First-principles data

GeSi7C8 (P3m1); HSE06; calculated widest gap near the Fermi level: 2.877 eV; calculated gap between filled and empty levels: 2.877 eV
Sc2Ge2Sb2Te3Se5 (Pm); rev-vdW-DF2; density: 5.571 g/cm³; mean distance to the nearest neighbour: 2.739 Å; lattice constant a: 6.905 Å; lattice constant b: 4.014 Å; lattice constant c: 13.75 Å; β of the conventional cell: 100.8 °
AuCuSb2 (P-3m1), (10-10) surface, 11.1 Å film; PBEsol; surface energy: 0.5 J/m²
Ni3Pd2(001) slab (C2/m), t_film = 5.5 Å; MEAM (force field); surface energy: 1.7 J/m²
Al5W (P6322); PET-OMat-S (machine-learned potential); volume: 15 Å³ per atom
HgCdSe2(11-20) slab (P3m1), t_film = 4.3 Å; PBEsol; surface energy: 0.2 J/m²
Au2As3 (C2/m); PET-OMat-S (machine-learned potential); volume: 23 Å³ per atom
BiSb5Te9 (Cm), two-dimensional (2D) nanosheet, 1L nanosheet; PBE+D3(BJ); hole mass (harmonic mean over directions): 0.481 m_e
indium monoarsenide (InAs), point defect Pb_In, 1 in every 16 substituted; PBE (remark: doubtful: it includes the strain energy of another functional's geometry); substitution energy: 1.1 eV
WSSe (P-3m1), two-dimensional (2D) nanosheet, 1L nanosheet; WC; calculated smallest direct gap: 1.807 eV; vs experimental value: WSSe (alloy, P63/mmc): optical gap = 1.77 eV (1 layer, micro-photoluminescence peak)
Al3PAs2(11-20) slab (P3m1), t_film = 5.9 Å; r2SCAN+D3(BJ); ionization energy: 5.6 eV
NiCoFe2 (P4/mmm); EAM (force field); shear modulus (Hill average): 46.36 GPa; Young's modulus (Hill average): 125.3 GPa; elastic constant C11: 252.4 GPa; elastic constant C12: 39.53 GPa; elastic constant C13: 128.4 GPa; elastic constant C33: 167.5 GPa
Zn2SSe(010) slab (Pmc21), t_film = 6.8 Å; SevenNet-0 (machine-learned potential); surface energy: 0.3 J/m²
ZnCd2MgTeS3 (P1); GLLB-SC; electron effective mass: 0.20 electron masses
PtNi3Ge2Si2 (Amm2), Co substituting for Ni (10-fold site), 1 in 12; PET-OMat-S (machine-learned potential); substitution energy: 0.0 eV
diantimony triselenide (Sb2Se3) (Pnma), two-dimensional (2D) nanosheet, 2-layer; PET-MAD-S 1.6+D3(BJ) (machine-learned potential); cleavage energy: 0.4 J/m²
Mn3Ir (P63/mmc), (0001) surface, 4.0 Å film; PBE (remark: doubtful); density of states within about 0.2 eV of the Fermi level: 1.120 states/eV per atom
tungsten(IV) oxide (WO2) (P63/mmc), two-dimensional (2D) nanosheet, 4-layer; rev-vdW-DF2; ionization energy: 6.4 eV
Ga2Al2AsPSb2 (Pm), point defect V_Sb^{0} (site 2 of 2), 32-site supercell, all Δμ = 0 relative to the elemental phases; rSCAN (remark: doubtful: it includes the strain energy of another functional's geometry); formation energy: 2.8 eV
GeSi4C (P3m1); GFN1-xTB (tight binding); density of states within about 0.4 eV of the Fermi level: 0.096 states/eV per atom
Zn2PI (R3m), two-dimensional (2D) nanosheet, 4-layer; r2SCAN+D3(BJ) (remark: doubtful); electron affinity: 2.7 eV
NiAs-type chromium(II) telluride(11-20) slab, t_film = 8.1 Å; LDA; work function: 4.5 eV
zinc-blende cadmium monoxide(110) slab, t_film = 5.5 Å; PBE; ionization energy: 5.6 eV
NiPd2IrGe2 (P4/nmm); PBEsol; elastic constant C33: 307.4 GPa; elastic constant C44: 25.27 GPa